DFT results

[DFT (LDA)] Ge5SnS5Te [P3m1]: mean atomic volume = 22 A^3/atom
[DFT-r2SCAN] TlKS2 [I4/mcm]: mean atomic volume = 26 A^3/atom
[r2SCAN+D3(BJ)] Hf4SiP [I422]: mean atomic volume = 18 A^3/atom
[DFT (LDA)] L10 IrTa, under uniaxial strain of +1% in the [100] direction: mean atomic volume = 15 A^3/atom [experiment: unstrained IrTa (Pmma): volume = 15.47 Å³/atom (diffraction)]